{"formula": "ThSbTe", "sg": "P4/nmm", "case": "La substituting for Th, 1 in 8", "xc": "DFT (PBEsol)", "substitution energy E_sub [eV]": -1.02}
{"formula": "fluorite-type CoSi2", "sg": "No. 225", "case": "(111) surface, 12.3 Å thin film", "xc": "DFT (PBEsol)", "density of states within about 0.2 eV of the Fermi energy [states/eV per atom]": 0.520}
{"formula": "Ge2HfO8Zr", "sg": "No. 82", "case": "Li_{i}^{0} defect, 24-atom supercell, referenced to the pure elements", "xc": "MACE-MPA-0 (machine-learned potential)", "energy of formation [eV]": -0.38}
{"formula": "Ga2Te3", "sg": "No. 9", "xc": "PET-OMAD-S (machine-learned potential)", "volume per atom [Å3/atom]": 30.5}
{"formula": "TiSiC2", "sg": "P3m1", "case": "In substituting for Si (site 2 of 3), 1 in 9", "xc": "DFT (PBEsol)", "remark": "doubtful", "net spin magnetisation per cell [Bohr magnetons]": 0.500, "maximum spin magnetic moment on a single atom [Bohr magnetons]": 0.054}
{"formula": "PdSeTe", "sg": "No. 156", "case": "V_{Pd}^{0} defect, 27-atom supercell, referenced to the pure elements", "xc": "PET-MAD-S 1.6 (machine-learned potential)", "energy of formation [eV]": 1.54}
{"formula": "BiSbTe3", "sg": "No. 160", "case": "2D sheet, 2-layer-thick film", "xc": "HSE06 hybrid DFT", "remark": "doubtful", "ionization potential [eV]": 4.97}
{"formula": "SeZn", "case": "(110) surface, 6.0 Å thin film", "xc": "PBE0@PBE", "CBM depth below vacuum [eV]": 3.12, "experiment": "electron affinity = 4.12 eV ((110) face, photoemission ionisation energy minus band gap)"}
{"formula": "keatite (O2Si)", "sg": "No. 96", "case": "(001) surface, 9.1 Å thin film", "xc": "MS2", "CBM depth below vacuum [eV]": 4.49, "experiment": "O2Si (phase not stated): electron affinity = 0.9 eV"}
{"formula": "HfCoNiSi2", "sg": "C2/m", "xc": "r2SCAN meta-GGA", "density of states within about 0.4 eV of the Fermi energy [states/eV per atom]": 0.590}
{"formula": "monoclinic GaInO3", "sg": "No. 12", "case": "(100) surface, 19.1 Å thin film", "xc": "DFT (PBE)", "ionization potential [eV]": 6.63}
{"formula": "InTe", "case": "film, in (110) orientation,, approx. thickness 13 Å, Ga instead of the outermost In", "xc": "DFT (PBEsol)", "E_vac − EF [eV]": 4.53}
{"formula": "GeN4SiZn2", "sg": "No. 7", "xc": "DFT-LDA", "mean nearest-neighbour (NN) distance of germanium for a coordination number of 4 [Å]": 1.850, "mean nearest-neighbour (NN) distance of silicon for a coordination number of 4 [Å]": 1.745}
{"formula": "Al2AsInP2", "sg": "No. 156", "case": "(11-20) surface, 6.0 Å thin film", "xc": "DFT (PBEsol)", "average nearest-neighbor distance [Å]": 2.394, "distance between the top and bottom atomic planes of the slab [Å]": 4.637, "minimum interatomic distance [Å]": 2.332}
{"formula": "AlGaInP3", "sg": "No. 156", "case": "(11-20) surface, 4.0 Å thin film", "xc": "WC", "ionization potential [eV]": 5.75}
{"formula": "PtSi4Ta2W", "sg": "No. 6", "xc": "DFT (PBE)", "density of states within about 0.4 eV of the Fermi energy [states/eV per atom]": 0.556}
{"formula": "zinc-blende AlP", "sg": "No. 216", "xc": "DFT (PBE)", "volume per atom [Å3/atom]": 20.9}
{"formula": "As2Fe2K", "sg": "No. 139", "case": "(101) surface, 7.2 Å thin film", "xc": "DFT (PBE)", "γ_surf [J/m2]": 0.81}
{"formula": "NTi", "case": "(001) surface, 8.5 Å thin film", "xc": "PET-MAD-S 1.6 (machine-learned potential)", "γ_surf [J/m2]": 1.30}
{"formula": "N2TaW", "sg": "No. 25", "xc": "DFT (PBEsol)", "a [Å]": 2.866, "length of lattice vector b [Å]": 2.886, "c [Å]": 15.00}
{"formula": "Hf3Ge3N8", "sg": "R3", "case": "C substituting for N (next to 3 Ge), 1 in 16", "xc": "DFT (PBE)", "net spin magnetisation per cell [Bohr magnetons]": 0.999, "maximum spin magnetic moment on a single atom [Bohr magnetons]": 0.399}
{"formula": "rutile O2Sn", "sg": "No. 136", "case": "Cl_{O} defect, 1-in-32 replacement", "xc": "r2SCAN meta-GGA", "a [Å]": 4.817, "c [Å]": 3.228, "mean distance between the dopant and its 3 nearest neighbours [Å]": 2.433, "atomic volume change ΔΩ/Ω0 [%]": 3.240}
{"formula": "FeSi-type ReSi", "xc": "DFT (PBEsol)", "density of states within about 0.4 eV of the Fermi energy [states/eV per atom]": 0.605}
{"formula": "ordered GaAs0.5P0.5", "sg": "No. 8", "xc": "MACE-MPA-0+D3(BJ) (machine-learned potential)", "formation energy from the elements [eV per atom]": -0.37}